compound; symmetry; case; theory; cell volume per atom [Å3/atom]; experimental value
A-type yttrium sesquioxide; -; -; DFT (PBE); 13.8; Y2O3 (Ia-3): volume = 14.81 Å³/atom (diffraction)
Cu3Ni2; C2/m, No. 12; uniaxially strained by -1% along [100]; EAM (force field); 11.5; -
cubic dimagnesium stannide; -; -; DFT (PBEsol); 25.5; volume = 25.80 Å³/atom (diffraction)
NaCuTiN2; P-4m2; -; PET-MAD-S 1.6 (machine-learned potential); 14.1; -
TiPbN2; R-3m, No. 166; -; SevenNet-l3i5 (machine-learned potential); 13.4; -
ordered Zr0.75Ti0.25O2; C222, No. 21; biaxially strained by -0.75% in the (100) plane; MACE-MPA-0 (machine-learned potential); 14.1; -
Ni2HoGeC; Cmcm, No. 63; -; DFT (PBE); 13.9; -
CuIn5O8; F-43m; +1% uniaxial strain along [001]; MACE-MPA-0 (machine-learned potential); 13.9; -